Simulation summary

crystal & symmetry & case & theory & remark & result & lab value \\
\hline
cesium tin(IV) iodide double perovskite & - & - & r2SCAN+rVV10 & - & shear modulus of elasticity 7 GPa; elastic modulus (E) 19 GPa & - \\
(101) NaAuGa$_{2}$Te$_{4}$ surface & No. 82 & - & r2SCAN+rVV10 & - & surface formation energy 0.25 J/m^2 & - \\
(20$\bar{1}$) gallium phosphide surface & No. 8 & - & r²SCAN & may be polar & surface formation energy 0.97 J/m^2 & GaP (zinc-blende, F-43m): surface energy 1.9 J/m² ((110) face) \\
Be$_{2}$BPN$_{4}$ & No. 7 & - & HSE06 & - & V/N 7.2 Å³ per atom & - \\
Ac$_{2}$MgO$_{4}$ & No. 139 & - & r²SCAN & - & shear modulus of elasticity 75 GPa; elastic modulus (E) 188 GPa & - \\
(110) scandium monosilicide surface & No. 62 & - & r²SCAN & - & workfunction 3.79 eV & - \\
ScAsSe$_{3}$ & No. 176 & carriers: electrons & HSE06 with spin-orbit coupling where it matters, over all directions & - & electron effective mass m* 0.52 m_e & - \\
Zr$_{4}$CN$_{3}$ & No. 139 & - & PBEsol & - & V/N 12.0 Å³ per atom & - \\
Al$_{2}$VS$_{4}$ & No. 166 & - & r2SCAN+rVV10 & - & V/N 19.9 Å³ per atom & - \\
gamma′-vanadium pentoxide & - & temperature: 900, bands: hse06, carriers: electrons, doping: 19 & r2SCAN's bands fitted to HSE06's (with spin-orbit coupling) & - & E$_{CBM}$ − E$_{VBM}$ of the bands used (HSE06+SOC) 3.01 eV & - \\
Rb$_{2}$CoO$_{4}$ & No. 62 & - & r2SCAN+U & - & net spin moment 0.00 μ_B/atom & - \\
perovskite calcium iridate & - & - & r²SCAN & - & calculated band gap E$_{g}$ 0.00 eV & CaIrO3 (post-perovskite, Cmcm): band gap 0.34 eV (resistivity) \\
CaHfZrN$_{3}$ & No. 156 & - & r²SCAN & - & difference in %R between polarizations (λ = 555 nm) 0 points & - \\
(021) Nb$_{3}$W surface & No. 65 & - & r²SCAN & - & surface formation energy 2.62 J/m^2 & - \\
Mo$_{2}$MnFeB$_{3}$ & No. 63 & - & r²SCAN & - & V/N 10.0 Å³ per atom & - \\
CoNi$_{6}$Cu & No. 225 & - & r²SCAN & - & density ρ 9.26 g/cm³; E$_{compound}$ − E$_{competing}$ phases 35 meV per atom; atomization energy per atom 4.54 eV/atom; total density of states (TDOS) at E$_{F}$ 0.95 per eV per atom & - \\
LiBe2NbO4 & P63/mmc & - & r²SCAN & - & net spin moment 0.00 μ_B/atom & - \\
LiTl$_{2}$ZnScTe$_{4}$ & No. 160 & temperature: 600, bands: hse06, carriers: holes, doping: 19 & strained cells' levels (r2SCAN, without spin-orbit coupling) & - & deformation potential constant for holes 3.2 eV & - \\
AgBi$_{2}$Cu$_{3}$O$_{7}$ & No. 10 & - & r²SCAN & - & bulk modulus K 106 GPa & - \\
Ba$_{2}$Pt$_{2}$PbGe & No. 4 & - & r²SCAN & - & net spin moment 0.00 μ_B/atom & - \\
CsCuO & No. 139 & temperature: 300 & HSE06 & - & component of the lattice thermal conductivity tensor along c at 300 K (DFT-HSE06, BTE) 0.88 W/(m·K) & - \\
Sr$_{4}$BeSi$_{3}$B$_{2}$O$_{14}$ & No. 1 & - & r²SCAN & - & V/N 11.8 Å³ per atom & - \\
CrB-type calcium monosilicide & - & - & phonons alone in r2SCAN, at 300 K & - & electron MFP at 300 K from r²SCAN 9.4 nm & - \\
Hf$_{2}$Ti$_{5}$N$_{9}$ & No. 12 & double counting: following, bands: r2scan, kelvin: 600, wavelength: 5000 & r2SCAN+DMFT at 600 K with no U on the anions, paramagnetic, from the conductivity under 0.5 eV & - & DMFT plasma frequency from the optical conductivity below 0.5 eV 2.35 eV & - \\